Task: estimate the GGA-PBEsol result for Nb5Cu in P4/mmm (remark: without LO-TO splitting).
Answer: highest-frequency Γ mode without LO–TO splitting 231 1/cm

Q: What does GGA-PBEsol give for tetragonal intermetallic Fe2Al in I4/mcm (remark: without LO-TO splitting)?
A: The highest-frequency Γ mode without LO–TO splitting is 568 1/cm.

Q: What does PET-OMAD-S (machine-learned potential) give for SiO2 in P6322 (+1.6% uniaxial strain along [0001]) (remark: without LO-TO splitting)?
A: The highest-frequency Γ mode without LO–TO splitting is 1208 1/cm.
As measured, unstrained SiO2 (rutile (stishovite), P42/mnm) has a highest zone-centre phonon of 967 cm⁻¹ (Raman scattering).

Q: What does r²SCAN give for orthorhombic lead tin telluride PbSnTe2 in Pmmn (remark: without LO-TO splitting)?
A: The highest-frequency Γ mode without LO–TO splitting is 108 1/cm.
Experiment gives Pb0.5Sn0.5Te (alloy, cubic rocksalt, Fm-3m) a highest zone-centre phonon of 29.04 cm⁻¹ (5 K, inelastic neutron scattering).

Q: What does rVV10 give for rhombohedral COS in R3m (at 4.5 GPa) (remark: without LO-TO splitting)?
A: The highest-frequency Γ mode without LO–TO splitting is 1958 1/cm.
In the lab, COS (R3m) shows a highest zone-centre phonon of 2004 cm⁻¹ (film, 65 K, infrared transmission at normal incidence).

Task: estimate the PET-OMat-S (machine-learned potential) result for hexagonal intermetallic RhAl3 in P6_3/mmc (remark: without LO-TO splitting).
Answer: highest-frequency Γ mode without LO–TO splitting 370 1/cm

Task: estimate the HSE result for trigonal Mo4Si2CN in P-3m1 (remark: without LO-TO splitting).
Answer: highest-frequency Γ mode without LO–TO splitting 611 1/cm

Q: What does MACE-MPA-0 (machine-learned potential) give for monoclinic titanium tin oxide Ti2Sn2O7 in C2/m (remark: without LO-TO splitting)?
A: The highest-frequency Γ mode without LO–TO splitting is 649 1/cm.

Task: estimate the r²SCAN result for hexagonal francium lanthanum sulfide FrLaS2 in P6_3/mmc (remark: without LO-TO splitting).
Answer: highest-frequency Γ mode without LO–TO splitting 266 1/cm

Q: What does r²SCAN give for B2 CoFe (-1.2% biaxial strain in the (110) plane) (remark: without LO-TO splitting)?
A: The highest-frequency Γ mode without LO–TO splitting is 296 1/cm.

Task: estimate the r²SCAN result for GaAlPSb in P-4m2 (at 3 GPa) (remark: without LO-TO splitting).
Answer: highest-frequency Γ mode without LO–TO splitting 420 1/cm

Q: What does optB88-vdW give for Ni3SnN in Pm-3m (+1.5% biaxial strain in the (111) plane) (remark: without LO-TO splitting)?
A: The highest-frequency Γ mode without LO–TO splitting is 473 1/cm.

Task: estimate the HSE result for Ba2In2O5 in P4/mmm (remark: without LO-TO splitting).
Answer: highest-frequency Γ mode without LO–TO splitting 716 1/cm

Q: What does r²SCAN give for orthorhombic intermetallic Ti2Cr in Cmcm (at 4 GPa) (remark: without LO-TO splitting)?
A: The highest-frequency Γ mode without LO–TO splitting is 286 1/cm.

Q: What does GGA-PBEsol give for monoclinic Sn4SSe2Te in P2/m (on the lattice of Pb4SSe2Te) (remark: without LO-TO splitting)?
A: The highest-frequency Γ mode without LO–TO splitting is 141 1/cm.

Q: What does GGA-PBEsol give for tetragonal MgGeN2 in I-42d (remark: without LO-TO splitting)?
A: The highest-frequency Γ mode without LO–TO splitting is 736 1/cm.